Simulation summary

Formula & Space group & System & Functional & Remark & Result & experiment \\
\hline
hexagonal bismuth vanadium selenide BiVSe$_{4}$ & P$\bar{6}$m2 & +0.5% biaxial strain in the (0001) plane & AM05 & - & N(E) within ~0.2 eV of E$_{F}$ 0.574 states/eV per atom; spin polarisation of the electronic states near the Fermi level -19.06 %; maximum spin magnetic moment on a single atom 0.983 μB & - \\
rhombohedral copper gold telluride CuAuTe$_{2}$ & R$\bar{3}$m & on the lattice of CuSbTe2 & WC & - & N(E) within ~0.2 eV of E$_{F}$ 0.573 states/eV per atom; average band velocity magnitude at E$_{F}$ 7.533 10⁵ m/s & - \\
L12 Ag3Au & Pm-3m & - & revPBE & - & N(E) within ~0.2 eV of E$_{F}$ 0.285 states/eV per atom; average band velocity magnitude at E$_{F}$ 10.24 10⁵ m/s & - \\
tetragonal diplatinum silicide & - & +1.5% uniaxial strain along [001] & rSCAN & - & N(E) within ~0.2 eV of E$_{F}$ 0.233 states/eV per atom; average band velocity magnitude at E$_{F}$ 11.44 10⁵ m/s & - \\
tetragonal strontium titanium niobium oxide Sr$_{2}$TiNbO$_{6}$ & P4/mmm & - & GGA-PBE & - & N(E) within ~0.2 eV of E$_{F}$ 0.202 states/eV per atom & - \\
orthorhombic iron indium aluminum boride Fe$_{4}$InAlB$_{4}$ & Cmmm & - & GGA-PBEsol & not the ground state & N(E) within ~0.2 eV of E$_{F}$ 0.562 states/eV per atom; spin polarisation of the electronic states near the Fermi level -11.89 %; maximum spin magnetic moment on a single atom 1.148 μB & - \\
L12 Ti3Al & Pm-3m & - & RPBE & - & N(E) within ~0.2 eV of E$_{F}$ 0.947 states/eV per atom; average band velocity magnitude at E$_{F}$ 2.351 10⁵ m/s & - \\
rhombohedral Al$_{2}$PAs & R$\bar{3}$m & - & revPBE & - & N(E) within ~0.2 eV of E$_{F}$ 0.330 states/eV per atom; average band velocity magnitude at E$_{F}$ 6.995 10⁵ m/s & - \\
orthorhombic ruthenium tetraboride (RuB$_{4}$) & Pnnm & at 2 GPa & revPBE & - & N(E) within ~0.2 eV of E$_{F}$ 0.239 states/eV per atom & - \\
tetragonal calcium disilicide & - & - & GGA-PBEsol & - & N(E) within ~0.2 eV of E$_{F}$ 0.262 states/eV per atom; directionally averaged bare plasma frequency 4.034 eV; ab-plane unscreened plasma frequency 4.408 eV; c-axis Drude plasma frequency 3.158 eV; ⟨ρλ⟩ (orientational average) 21.70 10⁻¹⁶ Ω m²; ρλ perpendicular to the c-axis 18.97 10⁻¹⁶ Ω m² & - \\
hexagonal sodium thallium indium carbide NaTlIn$_{2}$C$_{2}$ & P$\bar{6}$m2 & - & GGA-PBE & - & N(E) within ~0.2 eV of E$_{F}$ 0.278 states/eV per atom & - \\
hexagonal hafnium zirconium tungsten carbide HfZrWC & P$\bar{6}$m2 & on the lattice of HfTiWC & vdW-DF2 & - & N(E) within ~0.2 eV of E$_{F}$ 0.826 states/eV per atom & - \\
Sr2RuTaO6 & P4/mmm & +1.6% biaxial strain in the (001) plane, other dimensions held & r²SCAN & - & N(E) within ~0.2 eV of E$_{F}$ 0.209 states/eV per atom; spin polarisation of the electronic states near the Fermi level -80.02 %; maximum spin magnetic moment on a single atom 0.831 μB; mean in-plane stress σ$_{∥}$ (positive = tensile) 7.126 GPa & - \\
tetragonal intermetallic Zr$_{2}$Ni & I4/mcm & - & LDA & - & N(E) within ~0.2 eV of E$_{F}$ 0.971 states/eV per atom & - \\
tetragonal strontium calcium aluminum oxide SrCaAl$_{2}$O$_{6}$ & P4/mmm & +1.5% uniaxial strain along [001], other dimensions held & LDA & - & N(E) within ~0.2 eV of E$_{F}$ 0.645 states/eV per atom & - \\
TiTaCo6 & P4/mmm & +3% uniaxial strain along [100] & GGA-PBEsol & - & N(E) within ~0.2 eV of E$_{F}$ 1.149 states/eV per atom; energy difference ΔE with respect to the unstrained lattice 7.217 meV per atom; uniaxial stress (+ tensile, − compressive) 7.103 GPa & - \\
orthorhombic intermetallic MnCo$_{3}$ & Pmmm & - & GGA-PBEsol & doubtful & N(E) within ~0.2 eV of E$_{F}$ 1.293 states/eV per atom; average band velocity magnitude at E$_{F}$ 2.966 10⁵ m/s; spin polarisation of the electronic states near the Fermi level -30.24 %; maximum spin magnetic moment on a single atom 1.559 μB & Co0.75Mn0.25 (alloy, Fm-3m): ordered moment 0.6 μB (for Co, average moment) \\
B2 cobalt aluminide & - & - & GGA-PBE & - & N(E) within ~0.2 eV of E$_{F}$ 0.447 states/eV per atom; average band velocity magnitude at E$_{F}$ 3.081 10⁵ m/s; G$_{Hill}$ 109.7 GPa; E$_{Hill}$ 273.5 GPa; C11 280.4 GPa; C12 129.6 GPa & Young's modulus 294 GPa (B2) \\
hexagonal calcium copper phosphide CaCuP & P6$_{3}$/mmc & - & revTPSS & - & N(E) within ~0.2 eV of E$_{F}$ 0.159 states/eV per atom & - \\
Hg2Sn2SeTe3 & P4/mmm & on the lattice of Pb2Sn2SeTe3 & GGA-PBE & - & N(E) within ~0.2 eV of E$_{F}$ 0.413 states/eV per atom & - \\
NbRu & P4/mmm & - & WC & - & N(E) within ~0.2 eV of E$_{F}$ 1.157 states/eV per atom; average band velocity magnitude at E$_{F}$ 4.677 10⁵ m/s & - \\
hexagonal Ta$_{2}$Hf$_{2}$CN$_{3}$ & P$\bar{6}$m2 & on the lattice of Ta2Nb2CN3 & r²SCAN & doubtful & N(E) within ~0.2 eV of E$_{F}$ 0.318 states/eV per atom & - \\
rhombohedral barium lanthanum tin oxide BaLaSn$_{2}$O$_{6}$ & R32 & - & BLYP & - & N(E) within ~0.2 eV of E$_{F}$ 0.107 states/eV per atom & - \\
MnAsTe3 & C2/m & - & vdW-DF-C09 & - & N(E) within ~0.2 eV of E$_{F}$ 0.490 states/eV per atom; maximum spin magnetic moment on a single atom 2.710 μB & - \\